Calculated properties

## ordered Cs0.25Rb0.75Au [R-3m]
PET-OMat-S (machine-learned potential) results
Voigt–Reuss–Hill shear modulus: 6.86 GPa
Hill Young's modulus EH: 17.22 GPa
elastic stiffness c11: 20.97 GPa
elastic stiffness c12: 7.03 GPa
elastic stiffness c13: 7.44 GPa
elastic stiffness c33: 19.87 GPa

## In2Al3P2As3 [Cm], neutral point defect Al_P (next to 4 Al), 30-atom supercell
DFT (r2SCAN) results
average outward relaxation of the first-neighbor shell around the defect: 0.141 Å
greatest distance moved by any host atom: 0.230 Å

## Zr6PdTe2 [P-62m]
DFT (PBEsol) results
elastic stiffness c33: 179.6 GPa
elastic stiffness c44: 64.59 GPa
Voigt-Reuss-Hill Poisson ratio ν_VRH: 0.299
vL (polycrystal): 5.077 km/s
polycrystalline shear wave velocity: 2.717 km/s
ΘD (elastic): 326.5 K

## SnSe2, point defect Bi_Se in a sheet, sublattice concentration 1/24
r²SCAN+D3(BJ) results
remark: doubtful: it includes the strain energy of another functional's geometry
ΔE_sub: 2.13 eV

## RbK2OsO4 [I-4m2], (100) slab, film thickness 15.8 Å
rMS-RPBEl results
work function φ: 3.03 eV

## Sc3SnO [P4/mbm]
DFT (PBEsol) results
K0: 105 GPa

## ordered Hf0.75Zr0.25O2 [C2/m], point defect Ti_Hf (site 1 of 2), sublattice concentration 1/12
DFT (PBEsol) results
calculated widest gap in the density of states around EF: 2.954 eV
calculated electronic gap between occupied and empty levels: 2.954 eV

## chalcopyrite CdSnAs2
r²SCANh results
remark: doubtful
calculated widest gap in the density of states around EF: 0.320 eV
calculated electronic gap between occupied and empty levels: 0.320 eV
experiment: band gap 0.26 eV (chalcopyrite, 0 K)

## BaRh2P2 [I4/mmm], point defect Ir_Rh, sublattice concentration 1/10
hybrid DFT (HSE06) results
ΔE_sub: 0.28 eV

## Nb4W2C5 [C2]
hybrid DFT (HSE06) results
density of electronic states g(E) within roughly 0.4 eV on either side of the Fermi level: 0.322 states/eV per atom

## Cd4Zn2S3Te3 [P3m1], neutral point defect Cd_i, 36-atom host supercell, chemical potentials taken from the elemental phases
TM results
remark: doubtful: it includes the strain energy of another functional's geometry
defect formation energy: 1.64 eV

## Ru
DFT (LDA) results
calculated Eg: 0.00 eV
experiment: band gap 0 eV (a metal, no gap)

## ScMoO2 [R-3m]
CHGNet 0.3.0 (machine-learned potential) results
K0: 94 GPa

## Ta2Fe3Ga [P63/mmc], (10-10) slab, film thickness 8.3 Å
HSEsol results
magnetic moment per atom: 1.34 μB/atom

## ordered Hg0.25Zn0.75S [Pmn21], point defect Bi_S (site 2 of 3), sublattice concentration 1/16
DFT (r2SCAN) results
cell spin magnetic moment: 1 μB
maximum site-projected spin moment: 0.234 μB

## 1T-PtS2, point defect Nb_Pt, sublattice concentration 1/9
PBEsol+DMFT results
largest persistent d-electron local moment in the paramagnet: 0.555 μB
maximum equal-time d-shell moment: 1.688 μB

## Zr2CoGe [P21/m], (110) slab, film thickness 9.0 Å
hybrid DFT (HSE06) results
calculated Eg: 0.00 eV

## D019 WCo3, point defect Si_Co, sublattice concentration 1/18
optPBE-vdW results
density of electronic states g(E) within roughly 0.4 eV on either side of the Fermi level: 0.900 states/eV per atom
cell spin magnetic moment: 0.000 μB
maximum site-projected spin moment: 0.001 μB

## PbMn2Br6, point defect Te_Br (next to 3 Mn) in a sheet, sublattice concentration 1/18
r²SCAN+rVV10 results
work function φ: 5.82 eV

## Sc10As3Se3 [P-62m], neutral As-on-Sc antisite (5-fold site), 32-atom cell
DFT (PBEsol) results
density of electronic states g(E) within roughly 0.4 eV on either side of the Fermi level: 0.743 states/eV per atom

## SrRhNiSb2 [P4/nmm]
MACE-MPA-0 (machine-learned potential) results
elastic stiffness c44: 33.89 GPa
Voigt-Reuss-Hill Poisson ratio ν_VRH: 0.322
vL (polycrystal): 3.946 km/s
polycrystalline shear wave velocity: 2.021 km/s
ΘD (elastic): 241.6 K

## MgWO4 [C2/c]
r²SCAN+rVV10 results
remark: doubtful
harmonic mean of the directional hole effective masses: 1.454 mₑ

## TiW6 [R-3m], neutral point defect V_W (next to 3 Ti and 11 W), 28-atom supercell
hybrid DFT (HSE06) results
density of electronic states g(E) within roughly 0.4 eV on either side of the Fermi level: 0.491 states/eV per atom

## GeSiC [Cm]
DFT (PBEsol) results
average volume per atom: 14.1 Å³/atom